DFT (r2SCAN) gives As substituting for S in a sheet of ZrS2 (1 in 24) an a of 3.687 Å, a geometric thickness (center to center of the outermost atoms) of 3.113 Å, a mean dopant-site bond length (CN = 3) of 2.703 Å and a relative variation of the area per atom of -0.300 %. DFT (r2SCAN) gives Au3 Bi1 In4 Sn1 (P3m1) an a of 4.654 Å and a length of lattice vector c of 11.93 Å. DFT (r2SCAN) predicts that Cu1 Mg1 Ni1 Sc1 (F-43m) has an a of 6.259 Å. DFT (r2SCAN) gives As5 Ga2 In4 Sb1 (P1) an a of 4.262 Å, a lattice constant b of 7.414 Å and a length of lattice vector c of 11.31 Å. DFT (r2SCAN) gives L12 TaRh3 (Pm-3m) an a of 3.864 Å. In the lab, it shows a = 3.86 Å (diffraction). DFT (r2SCAN) predicts that a La-on-Sr substitution (La_Sr) (site 2 of 2) in Al3 Sr2 Zn1 (Cm) (site fraction 1/8) has an a of 11.09 Å, a lattice constant b of 4.716 Å, a length of lattice vector c of 7.863 Å, a mean dopant-site bond length (CN = 16) of 3.521 Å and a change in average atomic volume of -0.901 %. r²SCAN+D3(BJ) gives an I-on-Te substitution (I_Te) (site 1 of 4) in ditellurium bromide (Pnma) (site fraction 1/32) (remark: doubtful: two programs disagree under rVV10) an a of 15.28 Å. DFT (r2SCAN) predicts that a Tl-on-In substitution (Tl_In) in CrVO4-type indium phosphate (Cmcm) (site fraction 1/6) has an a of 5.352 Å, a lattice constant b of 8.048 Å, a length of lattice vector c of 6.865 Å, a mean dopant-site bond length (CN = 6) of 2.259 Å and a change in average atomic volume of 1.348 %.